1. AuZr2 [I4/mmm], on the lattice of CuZr2: rev-vdW-DF2 electronic DOS in a window of about ±0.2 eV centered on the Fermi energy 0.508 states/eV per atom
2. InNbS4 [P-6m2]: optB88-vdW electronic DOS in a window of about ±0.2 eV centered on the Fermi energy 0.983 states/eV per atom
3. In2NP [R-3m]: r2SCAN+D3(BJ) electronic DOS in a window of about ±0.2 eV centered on the Fermi energy 0.254 states/eV per atom
4. Cs2HfZrBr6 [P-3m1]: PBEsol electronic DOS in a window of about ±0.2 eV centered on the Fermi energy 0.567 states/eV per atom
5. ZrHfN [Pmn21]: RPBE electronic DOS in a window of about ±0.2 eV centered on the Fermi energy 0.449 states/eV per atom
6. rock-salt HfC, uniaxially strained by +1% along [001]: WC electronic DOS in a window of about ±0.2 eV centered on the Fermi energy 0.145 states/eV per atom
7. B2 NiZr: WC electronic DOS in a window of about ±0.2 eV centered on the Fermi energy 1.111 states/eV per atom, average Fermi velocity 4.496 10⁵ m/s
8. OsIrSe4 [P2/m], at 3 GPa: rVV10 electronic DOS in a window of about ±0.2 eV centered on the Fermi energy 0.948 states/eV per atom
9. Ca2Cd3As3 [P4mm], on the lattice of Ca2In3As3: PBEsol electronic DOS in a window of about ±0.2 eV centered on the Fermi energy 0.452 states/eV per atom
10. BaCaNb2O6 [Fm-3m], at the lattice parameters of BaSrNb2O6: WC electronic DOS in a window of about ±0.2 eV centered on the Fermi energy 0.255 states/eV per atom
11. VMoAs2 [P-6m2]: PBE electronic DOS in a window of about ±0.2 eV centered on the Fermi energy 1.024 states/eV per atom
12. NbVP2 [Imm2], ε_biax = -3% in the (001) plane: PBE electronic DOS in a window of about ±0.2 eV centered on the Fermi energy 0.286 states/eV per atom, average Fermi velocity 2.671 10⁵ m/s, energy relative to the unstrained structure 29.84 meV per atom, ⟨σ∥⟩ (tension positive) -10.79 GPa
13. Sc2ZnSn [P4/mmm], at the lattice parameters of Sc2ZnPb: PBEsol electronic DOS in a window of about ±0.2 eV centered on the Fermi energy 0.611 states/eV per atom, average Fermi velocity 3.186 10⁵ m/s
14. bcc Ni: RPBE electronic DOS in a window of about ±0.2 eV centered on the Fermi energy 1.623 states/eV per atom, average Fermi velocity 2.703 10⁵ m/s, DOS spin polarization near EF -70.27 %, largest local magnetic moment (spin contribution) 0.609 μ_B; vs lab value: Ni (Fm-3m): ordered moment 0.62 μB (for Ni, neutron scattering)
15. MoRu2Ir2Al4 [P3m1]: r2SCAN electronic DOS in a window of about ±0.2 eV centered on the Fermi energy 0.690 states/eV per atom
16. PbSi4CGe4 [Imm2], +3% biaxial strain in the (001) plane, other dimensions held: RPBE (remark: doubtful) electronic DOS in a window of about ±0.2 eV centered on the Fermi energy 0.107 states/eV per atom
17. corundum-type Ti2O3: PBE (remark: doubtful) electronic DOS in a window of about ±0.2 eV centered on the Fermi energy 0.405 states/eV per atom
18. Ru3Rh2 [C2/m], +4.5% shear deformation between [001] and [010]: PBE electronic DOS in a window of about ±0.2 eV centered on the Fermi energy 1.032 states/eV per atom, energy relative to the unstrained structure 12.23 meV per atom, shear component of the stress tensor 6.320 GPa
19. BaLaCo2O6 [P4/mmm], without spin polarization: LDA+U electronic DOS in a window of about ±0.2 eV centered on the Fermi energy 0.782 states/eV per atom
20. Pb3Si [P-6m2]: vdW-DF-cx electronic DOS in a window of about ±0.2 eV centered on the Fermi energy 0.590 states/eV per atom
21. Ge3SiC2 [P3m1]: revTPSS electronic DOS in a window of about ±0.2 eV centered on the Fermi energy 0.202 states/eV per atom
22. Fe2S2Se, two-dimensional crystal: PBE (remark: not the ground state) electronic DOS in a window of about ±0.2 eV centered on the Fermi energy 1.083 states/eV per atom, DOS spin polarization near EF -4.27 %, largest local magnetic moment (spin contribution) 0.832 μ_B
23. AlB2-type ScB2 [P6/mmm]: LDA electronic DOS in a window of about ±0.2 eV centered on the Fermi energy 0.302 states/eV per atom, average Fermi velocity 6.070 10⁵ m/s
24. rock-salt TiC [Fm-3m], pressurized to 3 GPa: PBEsol electronic DOS in a window of about ±0.2 eV centered on the Fermi energy 0.149 states/eV per atom